Cs2PbZn2Se3S (space group Cm) by OFR2 → calculated min. direct gap 1.753 eV
Pb3Ge4 (lead germanide) (space group R-3m) by PET-OMAD-S (machine-learned potential) → V/N 30.4 Å^3/atom
wurtzite zinc(II) oxide by DFT-LDA → V/N 11.5 Å^3/atom [expt.: volume = 11.80 Å³/atom (diffraction)]
Y3PdAl3Si2 (yttrium palladium aluminum silicide) (space group P-62m) by r2SCAN meta-GGA → DOS near E_F (about ±0.2 eV) 0.370 states/eV per atom
ZnCdSn2P3As (space group P1), +2% biaxial strain in the (001) plane by DD-r2SCANH → calculated min. direct gap 0.990 eV
intermetallic Na4Zn (space group I4/mmm) by DFT (PBEsol) → V/N 30.2 Å^3/atom
intermetallic WMo2Pt (space group P4/mmm) by EAM (force field) (remark: without LO-TO splitting) → highest-frequency Γ mode without LO–TO splitting 188 1/cm
HfCo2Cu (space group P4/mmm), on the lattice of HfRh2Cu by DFT-LDA → net spin moment 0.18 μB per atom